First-principles data

| Compound | Space group | System | Functional | Remark | Result | experiment |
|---|---|---|---|---|---|---|
| chalcopyrite AgGaSe2 | I-42d | (110) surface, 4.2 Å film | DFT (LDA) | - | ionization energy 6.20 eV | - |
| (100)-oriented tetragonal ZrO2 surface | - | 5.4 Å slab | DFT-r2SCAN | - | ionization energy 5.00 eV | - |
| (100)-oriented tetragonal AlSb surface | I-4m2, no. 119 | 5.4 Å slab | rev-vdW-DF2 | - | work function 4.35 eV | AlSb (zincblende, F-43m): work function 4.86 eV |
| GaS | - | neutral sulfur on the gallium site (SGa) in a sheet, simulation box of 36 atoms | PBE+D3 | doubtful | ionization energy 5.94 eV | - |
| tetragonal TaNbRu6 | P4/mmm, no. 123 | - | r2SCAN+rVV10 | - | electronic density of states near the Fermi level (within about 0.4 eV) 1.077 states/eV per atom | - |
| (10-10)-oriented ε-TaN surface | P-62m, no. 189 | 12.0 Å slab | DFT-PBE | doubtful: it includes the strain energy of another functional's geometry | surface energy 2.78 J/m^2 | - |
| WMoRu6 | P-6m2 | neutral Ru vacancy (site 2 of 2), 24-atom cell, from the pure elements | RPBE | doubtful: it includes the strain energy of another functional's geometry | formation energy E_f 2.61 eV | - |
| CrBr3 | - | nanosheet | vdW-DF2 | - | theoretical band gap 1.75 eV | - |
| (110)-oriented vacancy-ordered double perovskite Cs2PbCl6 surface | - | 15.3 Å slab | DFT-PBE | - | mean distance to the closest neighbouring atom 2.826 angstrom; vertical distance between the film's topmost and bottommost nuclei 14.95 angstrom; minimum interatomic distance 2.551 angstrom | - |
| (010)-oriented orthorhombic Li2PdO2 surface | Immm, no. 71 | 5.7 Å slab | DFT-PBEsol | - | conduction band minimum below the vacuum level 3.07 eV | - |
| (010)-oriented monoclinic SnGeSb2Te5 surface | Cm, no. 8 | 6.1 Å slab | DFT-HSE06 | - | ionization energy 4.53 eV | - |
| (010)-oriented orthorhombic Pt2GeSi surface | Pmc21, no. 26 | 11.9 Å slab | DFT-r2SCAN | doubtful: it includes the strain energy of another functional's geometry | surface energy 1.79 J/m^2 | - |
| trigonal CoNiCu2Al6 | P3m1, no. 156 | neutral aluminum vacancy defect (VAl) (next to 6 Al, 3 Co and 3 Cu), simulation box of 30 atoms | DFT-PBEsol | - | average outward displacement of the defect's nearest neighbors -0.049 angstrom; maximum displacement of a host atom from its unrelaxed position 0.114 angstrom | - |
| AuCu2Al | Pmmm | (110) surface, 8.8 Å film | vdW-DF2 | - | electronic density of states near the Fermi level (within about 0.2 eV) 0.355 states/eV per atom | - |
| monoclinic YScTa2O8 | P2, no. 3 | fluorine-for-oxygen substitution (FO) (next to 2 Ta and 1 Y), x_F = 12.5% | DFT-PBE | - | total spin moment per cell 1 μB; max. atomic spin moment ms 0.141 μB | - |
| TiCu | P-6m2 | - | DFT (LDA) | - | electronic density of states near the Fermi level (within about 0.2 eV) 1.075 states/eV per atom; mean Fermi velocity ⟨vF⟩ 2.914 10⁵ m/s | - |
| orthorhombic Ni4SnSi3 | Pmm2, no. 25 | - | WC | - | volume 12.7 Å³/atom | - |
| trigonal TaSiC2 | P3m1, no. 156 | arsenic-for-carbon substitution (AsC) (next to 1 Si and 3 Ta), 1/16 substitution | DFT-PBEsol | - | a-axis lattice constant 3.226 angstrom; c 11.18 angstrom; average distance from the dopant site to its 4 nearest neighbors 2.385 angstrom; change in average atomic volume 3.473 % | - |
| Heusler ScCu2In | Fm-3m, no. 225 | - | DFT-r2SCAN | - | electronic density of states near the Fermi level (within about 0.2 eV) 0.350 states/eV per atom; mean Fermi velocity ⟨vF⟩ 6.395 10⁵ m/s | - |
| trigonal HfZrCrN3 | P3m1, no. 156 | neutral chromium on the zirconium site (CrZr), simulation box of 24 atoms | rSCAN | - | electronic density of states near the Fermi level (within about 0.4 eV) 0.335 states/eV per atom; spin polarisation of the electronic states near the Fermi level 13.36 %; total spin moment per cell 13.09 μB; max. atomic spin moment ms 3.112 μB | - |
| In2S2Te | C2 | - | DFT-PBEsol | doubtful: it includes the strain energy of another functional's geometry | formation energy -0.39 eV per atom | - |
| (100)-oriented monoclinic Pd2PtCo3O6 surface | C2/m, no. 12 | 19.0 Å slab | DFT-r2SCAN | - | work function 5.43 eV | - |
| (010)-oriented orthorhombic WMo2 surface | Fmmm, no. 69 | 4.4 Å slab | DFT-PBEsol | - | surface energy 3.12 J/m^2 | - |
| cubic TiW | Pm-3m, no. 221 | neutral tungsten vacancy defect (VW), supercell of 32 atoms, under titanium-rich conditions | DFT-r2SCAN | - | formation energy E_f 1.86 eV | - |
| (11-20)-oriented α-GeTe surface | R3m, no. 160 | 8.3 Å slab | HSE06@PBE | - | ionization energy 4.75 eV | - |
| (001)-oriented rocksalt YN surface | - | 12.1 Å slab | HSE06@PBE | - | theoretical smallest valence-to-conduction band gap at the same k-point 1.356 eV | bulk YN (Fm-3m): smallest direct gap 1.45 eV (powder, optical absorption edge) |
| brucite MgH2O2 | P-3m1 | sheet, 3 layers | r2SCAN+D4 | - | ionization energy 4.75 eV | - |
| (001)-oriented monoclinic GeSiO4 surface | P21, no. 4 | 14.0 Å slab | HSE06@PBE | - | theoretical band gap 4.60 eV | - |
| tetragonal LaAlO3 | I4/mcm, no. 140 | - | PBEsol+D3 | - | theoretical band gap 3.43 eV | LaAlO3 (R-3c): band gap 5.6 eV (single crystal, optical measurement) |
| triclinic CuC2N2S2 | P-1, no. 2 | - | PBE+D3(BJ) | not the ground state; doubtful: the run may have ended in a false, metastable or unconverged electronic or spin state | electronic density of states near the Fermi level (within about 0.2 eV) 0.488 states/eV per atom | - |
| monoclinic In3TeSeS | Cm, no. 8 | nanosheet, 2 ML | PBE+D3(BJ) | doubtful | ionization energy 5.34 eV | - |
| (100)-oriented monoclinic B3Al2As5 surface | C2, no. 5 | 8.2 Å slab | DFT-PBE | - | conduction band minimum below the vacuum level 3.85 eV | - |